First-principles data

Q: What does r2SCAN give for Sn2Ge5Si5 in P1 (+1.5% shear strain between [010] and [001])?
A: The mean distance to the nearest neighbour is 2.443 Å, the shortest distance from Ge to its first shell of neighbours is 2.402 Å and the longest distance from Ge to its first shell of neighbours is 2.570 Å.

Task: estimate the MS2 result for ZrTiI8 in P2 (remark: doubtful: it includes the strain energy of another functional's geometry).
Answer: formation energy -1.0 eV/atom

Q: What does PBE give for TlAuNAs in R3m (at 3 GPa)?
A: The density of states at the Fermi level is 0.511 states/eV per atom and the mean Fermi velocity is 6.407 10⁵ m/s.

Task: estimate the r2SCAN result for orthorhombic Ti2SnSiO8 in No. 47 (at 16 GPa).
Answer: lattice constant a 2.907 Å, lattice constant b 6.298 Å, lattice constant c 6.358 Å, density 5.285 g/cm³, mean distance to the nearest neighbour 1.861 Å and shortest distance from O to its first shell of neighbours 1.816 Å

Measurements on unstrained Sn3N4 (γ, spinel, Fd-3m) find a band gap of 1.6 eV (direct, approximate).
Q: What does PBE give for β-Sn3N4 (+0.75% uniaxial strain along [11-20])?
A: The calculated band gap is 0.0 eV.

Task: estimate the PBEsol result for delta′-NbN in No. 194 (remark: doubtful).
Answer: mean Fermi velocity 4.742 10⁵ m/s

Q: What does LDA give for 1T-PdTe2 (-1% biaxial strain in the (0001) plane)?
A: The density of states within about 0.2 eV of the Fermi level is 0.504 states/eV per atom.

Q: What does GFN1-xTB (tight binding) give for monoclinic ordered Si2.5Ge0.5N4 in No. 9 (+2% biaxial strain in the (001) plane) (remark: doubtful)?
A: The hole mass (harmonic mean over directions) is 2.464 m_e.

Q: What does LDA give for hexagonal Ni6GaSn in No. 187 (+2.4% biaxial strain in the (0001) plane)?
A: The volume is 12 Å³/atom.

Task: estimate the LAK result for rock-salt YSb (at 2 GPa).
Answer: density of states within about 0.2 eV of the Fermi level 0.112 states/eV per atom

Q: What does revTPSS give for AuCu3Sn4 in P2/m (remark: doubtful: the k-mesh, or the interpolation on it, may be too coarse)?
A: The density of states within about 0.2 eV of the Fermi level is 0.319 states/eV per atom.

Task: estimate the PBE result for 2H-InAs (-1% uniaxial strain along [1-100]).
Answer: energy relative to the unstrained cell 0.560 meV/atom and uniaxial stress, positive in tension -0.640 GPa

Task: estimate the r2SCAN result for Zn5S3SeTe in Imm2.
Answer: lattice constant a 3.967 Å, lattice constant b 3.968 Å, lattice constant c 27.73 Å, density 4.791 g/cm³, mean distance to the nearest neighbour 2.400 Å and shortest distance from S to its first shell of neighbours 2.358 Å

As measured, SrO (Fm-3m) has a volume of 17.19 Å³/atom (298 K, diffraction).
Task: estimate the rigid-ion Morse (force field) result for hexagonal SrO in No. 194 (started as P63/mmc).
Answer: volume 17 Å³/atom

When unstrained Cr3Si (cubic, Pm-3n) is measured, the density is 6.4 g/cm³ (298 K).
Task: estimate the PBEsol result for Cr3Si in Fm-3m (+3% biaxial strain in the (110) plane) (remark: doubtful).
Answer: density 6.528 g/cm³, mean distance to the nearest neighbour 2.433 Å, shortest distance from Cr to its first shell of neighbours 2.429 Å, longest distance from Cr to its first shell of neighbours 2.528 Å and strain normal to the (110) plane -2.169 %

Task: estimate the PBEsol result for trigonal Ti4Al2CN in No. 164.
Answer: volume 13 Å³/atom